First-principles data

Compound; Symmetry; System; Method; Result; experimental value
CaCuIn2; Cmcm; -; PBEsol with the coupling to phonons; Sommerfeld constant γ 3.69 mJ/(mol K²); -
LaB6; Pm-3m; -; DFT-r2SCAN; "maximum zone-center phonon frequency without the nonanalytic correction 1256 cm⁻¹; minimum optical vibrational frequency 191 cm⁻¹; frequency ω for in-phase motion of lanthanum and its periodic copies 108 cm⁻¹"; highest zone-centre phonon 1262 cm⁻¹ (single crystal, A1g mode, highest of the Raman-active modes, Raman scattering)
Cd(SeCN)2 (cadmium selenocyanate); P21/c; -; an optimally tuned hybrid (PBE-based); "short-range HFX fraction α_SR (tuned) 43.0 %; Wannier function spread (tuning orbital) 3.47 Å²"; -
KRu2B2; I4/mmm; -; DFT-r2SCAN; formation energy from the elements -0.1 eV/atom; -
Tl2Sr2(CO3)3; I213; -; DFT-r2SCAN; net spin moment 0.0 μB per atom; -
RbMgBi; P4/nmm; -; r2SCAN+rVV10; max. principal κ_L (300 K, BTE, r2SCAN) 4.23 W/mK; -
RbNa2BN2; I4/mmm; -; DFT-r2SCAN; volume per atom 16 Å3/atom; -
lambda-tantalum pentoxide; Pbam; temperature: 300; Boltzmann equation in PET-MAD, on a structure that the potential relaxed and DFT didn't; "directionally averaged lattice contribution to the thermal conductivity at 300 K (MLFF + BTE) 6.91 W/mK; κ_L along the highest-κ_L direction (BTE, MLIP, 300 K) 10.84 W/mK; smallest principal value of the MLIP-based BTE lattice thermal conductivity tensor at 300 K 4.68 W/mK; lattice thermal conductivity anisotropy ratio κ_max/κ_min at 300 K (BTE, machine-learned potential) 2.32; Tr(κ_L)/3 of the isotope-pure crystal at 300 K from the phonon Boltzmann equation with an ML interatomic potential 6.91 W/mK; average phonon linewidth-to-frequency ratio at 300 K from the Boltzmann transport equation with a machine-learned interatomic potential 3.8 %"; Ta2O5 (phase not stated): thermal conductivity 0.12 W/(m K) (cross-plane, 0.5-2.0 um sputtered film on silicon)
YRe2; Fd-3m; -; linear response in PBEsol; electron-phonon interaction constant λ 0.90; -
Li2HgSe2; C2/m; -; DFT-HSE06; calculated band gap E_g 2.5 eV; -
GaAlSiO4; P63; -; r2SCAN+rVV10; formation energy from the elements -2.6 eV/atom; -
CaIrO3-type sodium zinc fluoride; -; -; r2SCAN, of the electrons alone, at long wavelengths; "n 1.480; refractive index anisotropy (Δn) 0.043"; NaZnF3 (Pnma): refractive index 1.44 (powder, at 589 nm, grain immersion in white light)
LiTaWO6; P42nm; -; r2SCAN, of the electrons alone, at long wavelengths; "n 2.343; refractive index anisotropy (Δn) 0.032"; -
LaMgRhIn4; P4/mmm; -; DFT-PBEsol; bulk resistivity at room temperature 16 uOhm cm; -
NaLiCa2Cl6; R3; -; r2SCAN, an upper bound; "stabilisation energy of the polar phase relative to the non-polar reference 32.2 meV per atom; barrier height ΔE for switching the polarization from +P to −P 32.2 meV per atom"; -
Ra3Pd2PtHg3; P-62m; -; DFT-r2SCAN; volume per atom 29 Å3/atom; -
CuSb2; Pa-3; -; DFT-PBEsol; volume per atom 22 Å3/atom; -
LiGeSb; F-43m; -; DFT-r2SCAN; "lowest plasma energy E_p over electric-field directions 3.28 eV; α_sol (flat surface) 9 %; T_vis (daylight, 10 nm thick film) 22 %"; -
KSbBr2F2; P2/c; -; r2SCAN+rVV10; volume per atom 26 Å3/atom; -
PbGe5Te6; P3m1; -; r2SCAN+rVV10; calculated band gap E_g 0.0 eV; -
Ag2PtBr6; P-31m; -; r2SCAN+rVV10; net spin moment 0.0 μB per atom; -
Sc2SnC; P63/mmc; -; DFT-PBEsol; "electrical resistivity due to phonon scattering at 300 K along the least resistive direction 18.17 uOhm cm; resistivity anisotropy ρ_max/ρ_min 10.48; phonon contribution to the electrical resistivity at 77 K (Ziman formula) 4.70 uOhm cm; temperature coefficient of the phonon-limited resistivity at 300 K 0.37 % per K; Drude transport lifetime τ_tr at T = 300 K 8.7 fs; Drude plasma frequency ω_p from PBEsol 4.64 eV"; -
CaNiN; P42/mmc; at: X; r2SCAN, harmonic; "min. optical phonon freq. at Γ (DFT-r2SCAN, neg. if imag.) 120 cm⁻¹; maximum Γ-point phonon frequency ω_max (r²SCAN, no non-analytic term correction) 848 cm⁻¹; lowest r2SCAN vibrational frequency among modes that double the unit cell (negative for an imaginary mode) 68 cm⁻¹; most negative vibrational frequency with the r2SCAN meta-GGA (0 if all frequencies are real) 0 cm⁻¹; highest phonon frequency calculated with r2SCAN 871 cm⁻¹; ⟨ω_ph⟩ (r2SCAN) 321 cm⁻¹"; -
CaCd2; Fd-3m; -; r2SCAN, from the optical spectrum; free-carrier plasma energy 5.90 eV; -
Nb2Cu2SiP; P4mm; -; DFT-PBEsol; "crystal density 7.61 g/cc; total density of states (TDOS) at E_F 0.47 per eV per atom"; -
RbPdH2; P4/mmm; -; DFT-r2SCAN; "crystal density 5.22 g/cc; energy relative to competing phases 69 meV per atom; cohesive energy 2.62 eV/atom; total density of states (TDOS) at E_F 0.11 per eV per atom"; -
Ba2AcN2Cl; P-3m1; -; r2SCAN+rVV10; volume per atom 25 Å3/atom; -
Na2HfF6 (sodium hexafluorohafnate); P42/mnm; -; DFT-r2SCAN; "optical permittivity ε_opt 1.95; wavenumber of the lowest optical phonon at the Γ point 38 cm⁻¹; highest zone-centre vibrational frequency including the LO shift 596 cm⁻¹"; -
BiAlF6; Fm-3m; -; r2SCAN, of the electrons alone, at long wavelengths; "n 1.460; refractive index anisotropy (Δn) 0.000"; -
Li2LaCu2Si2; R-3m; -; DFT-r2SCAN; net spin moment 0.0 μB per atom; -
HfGeTe; P4/nmm; -; DFT-PBEsol; "electrical resistivity due to phonon scattering at 300 K along the least resistive direction 17.80 uOhm cm; resistivity anisotropy ρ_max/ρ_min 5.79; line resistivity at 8 nm linewidth and 300 K (square cross-section) 60.1 uOhm cm"; -
YPt2Be2C; I4/mmm; -; DFT-PBEsol; "electrical resistivity due to phonon scattering at 300 K along the least resistive direction 7.23 uOhm cm; resistivity anisotropy ρ_max/ρ_min 5.86; phonon contribution to the electrical resistivity at 77 K (Ziman formula) 1.67 uOhm cm; temperature coefficient of the phonon-limited resistivity at 300 K 0.383 % per K; Drude transport lifetime τ_tr at T = 300 K 19.6 fs; Drude plasma frequency ω_p from PBEsol 5.00 eV"; -